Calculated properties

LDA gives SrZnInCdGa in #5 a N(E) within ~0.4 eV of E_F of 0.434 states/eV per atom.
r2SCAN+SOC gives the Ba-Au-In compound Ba₂AuIn₃ in #8 an average volume per atom of 31 Å³/atom.
r2SCAN gives In₄BP₅ in #160 a lowest optical-branch frequency at the BZ center (negative for an imaginary mode) of 40.48 cm⁻¹.
PBEsol predicts that LiInGeF₆ in #149 has a hole effective mass (harmonic mean over directions) of 1.273 mₑ, a Voigt–Reuss–Hill shear modulus of 11.38 GPa, a VRH Young's modulus of 30.33 GPa, a C11 of 49.30 GPa and a C12 of 23.44 GPa.
optB88-vdW gives the Ir-Au-Sn compound IrAuSn₄ in #123 an average volume per atom of 24 Å³/atom.
PBEsol predicts that SrAuSi (strontium gold silicide) in #187 has an average volume per atom of 24 Å³/atom.
LDA predicts that VWSe₂Te₂ in #156 (remark: doubtful: it includes the strain energy of another functional's geometry) has an E_form of -0.4 eV atom⁻¹.
Experimentally, Mn2CoGa (F-43m) has a = 5.869 Å (295 K, powder X-ray diffraction). r2SCAN predicts that Mn2CoGa in F-43m has an a of 5.893 Å, a ρ_calc of 7.740 g/cm³, a mean nearest-neighbor separation of 2.552 Å, a minimum first-shell distance around Mn of 2.552 Å and a longest Mn bond length in the first coordination shell of 2.552 Å.
r2SCAN+D3(BJ) predicts that GeSe₂O₈ in #12 has a ρ_calc of 3.914 g/cm³, a mean nearest-neighbor separation of 1.673 Å, a cell length c of 4.654 Å, an angle β between the conventional lattice vectors a and c of 98.75 degrees and a mean bond length at the Se site for 4-fold coordination of 1.667 Å.
PET-MAD-S 1.6 (machine-learned potential) gives In₂GaAl₃Sb₆ (indium gallium aluminum antimonide) in #21 a lowest optical-branch frequency at the BZ center (negative for an imaginary mode) of 43.86 cm⁻¹, a Tr(κ_L)/3 at 300 K of 13.59 W/m-K and a direction-averaged lattice contribution to the thermal conductivity at 300 K with every element isotopically pure of 13.68 W/m-K.
r2SCAN+D3(BJ) gives Al₄GeSb₂Te in #121 a hole effective mass (harmonic mean over directions) of 0.223 mₑ.
Measurements on unstrained InTe (Fm-3m) find a volume of 29.22 Å³/atom (diffraction). PET-MAD-S 1.6+D3(BJ) (machine-learned potential) gives InTe in R3m (-4.5% biaxial strain in the (0001) plane) an average volume per atom of 33 Å³/atom.
r2SCAN gives Ni3InC in Pm-3m an a of 3.837 Å, a ρ_calc of 8.902 g/cm³ and a mean nearest-neighbor separation of 2.078 Å.
HSE06 gives ScInWO₆ (scandium indium tungsten oxide) in #163 a calculated energy gap of 4.1 eV.
PBEsol gives Ti₃MoC₃N in #38 an average volume per atom of 10 Å³/atom.
When CdF2 (Fm-3m) is measured, the highest zone-centre phonon is 315 cm⁻¹ (300 K, Raman scattering). rev-vdW-DF2 predicts that fluorite CdF₂ (remark: without LO-TO splitting) has a top zone-centre optical mode of 301 cm⁻¹.